Calculated properties

Q: What does HSE06 give for chalcopyrite CdSiAs2 (-2% uniaxial strain along [001])?
A: The cell volume per atom is 23.8 Å³ per atom.

Task: estimate the r2SCAN result for rhombohedral CsTaBr6 (space group R-3).
Answer: formation enthalpy -1.50 eV atom⁻¹

Q: What does HSE06 give for cubic SnSe2 (space group Pa-3) (remark: doubtful)?
A: The computed min. direct gap is 0.436 eV.
Experimentally, SnSe2 (P-3m1) has a smallest direct gap of 1.62 eV (optical measurement).

Task: estimate the HLE17 result for monoclinic V2Bi5O12 (space group C2/m) (spins ferromagnetic).
Answer: largest atomic spin magnetic moment 0.676 μ_B

Q: What does SCAN give for tetragonal SiPd2 (space group I4/mmm) (+2.25% shear strain between [100] and [001]) (remark: doubtful)?
A: The mean magnitude of the group velocity on the Fermi surface is 8.263 10⁵ m/s.

Q: What does LDA give for CdI2-type NiO2 (-1.6% uniaxial strain along [1-100]) (remark: doubtful: it relaxed to a cell whose proportions differ from the given one's by over 8%)?
A: The directional harmonic mean hole mass ⟨1/mh*⟩⁻¹ is 3.113 m0, the energy relative to the unstrained structure is 2.624 meV per atom and the σ_uniaxial (tensile > 0) is -5.476 GPa.

Task: estimate the LDA result for rhombohedral Ga3AlNP3 (space group R3m) (remark: doubtful: it includes the strain energy of another functional's geometry).
Answer: formation enthalpy -0.36 eV atom⁻¹

Q: What does r2SCAN give for hexagonal Ag9InSn2 (space group P-6m2) (-1.5% biaxial strain in the (0001) plane)?
A: The perpendicular strain ε⊥ along the (0001) normal is 1.076 %.

Task: estimate the WC result for rhombohedral PdPt2Sb2 (space group R-3m) (+2% uniaxial strain along [11-20], other dimensions held).
Answer: electronic DOS in a window of about ±0.2 eV centered on the Fermi energy 0.382 states/eV per atom

Task: estimate the PBEsol+SOC result for rhombohedral Ag2Cr3NbS8 (space group R-3m) (spins parallel).
Answer: magnetic moment 0.61 μB/atom

Q: What does HSE06 give for orthorhombic PtPd4Cu3 (space group Pmmm) (on the lattice of PtAu4Cu3)?
A: The computed energy band gap is 0.00 eV.

Task: estimate the r2SCAN result for rhombohedral Sc3Ag3CrSe8 (space group R-3m).
Answer: formation enthalpy -1.12 eV atom⁻¹